Simulation summary

formula & space group & case & measured & method & remark & result \\
\hline
LaRhNiP$_2$ & P4/nmm, no. 129 & (100) surface plane, thickness t = 8.1 Å & - & r2SCAN+rVV10 & - & vacuum work function 3.99 eV \\
CsVMo$_2$O$_8$ & - & film with its surfaces parallel to the (10$\bar{1}$0) planes, ~15 Å thick, outermost Mo replaced by W & - & DFT (PBEsol) & - & vacuum work function 4.63 eV \\
Ti$_3$WCo$_2$ & P4/mmm, no. 123 & neutral Ti vacancy defect (14-fold site), 24 atoms/cell & - & DFT (PBEsol) & - & D(E) averaged from about 0.4 eV below to about 0.4 eV above E$_F$ 0.995 states/eV per atom \\
ordered Zr$_{0.5}$Ti$_{0.5}$C & R$\bar{3}$m, no. 166 & (11$\bar{2}$0) surface plane, thickness t = 6.4 Å & - & hybrid DFT (HSE06) & - & D(E) averaged from about 0.2 eV below to about 0.2 eV above E$_F$ 0.125 states/eV per atom \\
H2HgNCl & Pmma & neutral H interstitial, 40-atom cell, from the pure elements & - & HSE06+D3(BJ) & doubtful: it includes the strain energy of another functional's geometry & defect formation energy 0.62 eV \\
hexagonal Ge$_2$Bi$_2$Te$_5$ & P$\bar{3}$m1, no. 164 & neutral Li interstitial, 36-atom host supercell, chemical potentials taken from the elemental phases & - & SCAN+rVV10 & doubtful: it includes the strain energy of another functional's geometry & defect formation energy -1.21 eV \\
ordered In$_{0.5}$Ga$_{0.5}$Se & P3m1, no. 156 & Bi atom occupying a Se lattice site (site 4 of 4), site fraction 1/16 & - & r2SCAN+D3(BJ) & - & ΔE$_{sub}$ 2.28 eV \\
YTa$_2$Ni$_9$ & R$\bar{3}$m, no. 166 & neutral Ta vacancy defect, 36 atoms/cell & - & DFT (r2SCAN) & - & mean radial shift ⟨Δr⟩ of the defect's first neighbours (negative if inward) -0.013 Å; maximum atomic displacement in the host lattice 0.221 Å \\
HfGe$_4$SiN$_8$ & R3m, no. 160 & C atom occupying a N lattice site (next to 1 Si), site fraction 1/32 & - & hybrid DFT (HSE06) & - & calculated largest gap near E$_F$ 1.600 eV; calculated HOMO-LUMO gap 1.600 eV; cell spin magnetic moment 1 Bohr magnetons; maximum site-projected spin moment 0.479 Bohr magnetons \\
NaCl-type KBr & - & (001) surface plane, thickness t = 19.7 Å & bulk KBr (Fm-3m): band gap 7.4 eV & DFT (LDA) & - & calculated bandgap 4.03 eV \\
PtNiCu$_3$ & Imm2, no. 44 & (110) surface plane, thickness t = 6.3 Å & - & hybrid DFT (HSE06) & doubtful: it includes the strain energy of another functional's geometry & surface formation energy 1.43 J/m^2 \\
Ru$_2$PtAl$_3$ & P4/mmm, no. 123 & (101) surface plane, thickness t = 11.4 Å & - & DFT (r2SCAN) & doubtful & D(E) averaged from about 0.2 eV below to about 0.2 eV above E$_F$ 0.457 states/eV per atom \\
In$_2$SbSe & P4/mmm, no. 123 & Sn atom occupying an In lattice site (next to 2 Sb and 4 Se), site fraction 1/16 & - & DFT (r2SCAN) & - & D(E) averaged from about 0.4 eV below to about 0.4 eV above E$_F$ 0.305 states/eV per atom \\
SrGa$_5$ & P6/mmm, no. 191 & (10$\bar{1}$0) surface plane, thickness t = 11.8 Å & - & r2SCAN+SOC & - & vacuum work function 4.12 eV \\
InAlPSb & Cc, no. 9 & (010) surface plane, thickness t = 12.7 Å & - & DFT (PBEsol) & - & surface formation energy 0.63 J/m^2 \\
IrRhZnGa & F$\bar{4}$3m, no. 216 & (110) surface plane, thickness t = 6.3 Å & - & hybrid DFT (HSE06) & doubtful: it includes the strain energy of another functional's geometry & surface formation energy 1.97 J/m^2 \\
Li$_2$CaAg$_2$As$_2$ & R$\bar{3}$m, no. 166 & (10$\bar{1}$1) surface plane, thickness t = 7.5 Å & - & DFT (PBEsol) & - & electron affinity 3.27 eV \\
V$_2$Pd$_3$ & I4/mmm, no. 139 & Ni atom occupying a Pd lattice site (next to 4 Pd and 8 V), site fraction 1/15 & - & r2SCAN+rVV10 & - & D(E) averaged from about 0.4 eV below to about 0.4 eV above E$_F$ 0.932 states/eV per atom \\
NaIO$_3$ & Pnma, no. 62 & (100) surface plane, thickness t = 12.8 Å & - & DFT (r2SCAN) & - & VBM depth below vacuum 7.29 eV \\
ScCo$_2$ & P6$_3$/mmc, no. 194 & (10$\bar{1}$0) surface plane, thickness t = 12.4 Å & - & HSE03 & doubtful: it includes the strain energy of another functional's geometry & surface formation energy 1.56 J/m^2 \\
InBiTe$_2$ & R3m, no. 160 & (11$\bar{2}$0) surface plane, thickness t = 13.1 Å & - & hybrid DFT (HSE06) & - & VBM depth below vacuum 4.73 eV \\
MgV2O2F8 & C2/m & sheet, 2 layers & - & HSE06+D3(BJ) & - & calculated bandgap 5.45 eV \\
ordered In$_{0.625}$Ga$_{0.375}$As & Pm, no. 6 & neutral In self-interstitial, 32-atom host supercell, chemical potentials taken from the elemental phases & - & MACE-MPA-0 (machine-learned potential) & - & defect formation energy 2.52 eV \\
Y$_4$ZnAl$_3$ & P4/mmm, no. 123 & (110) surface plane, thickness t = 10.0 Å & - & DFT (r2SCAN) & - & vacuum work function 3.38 eV \\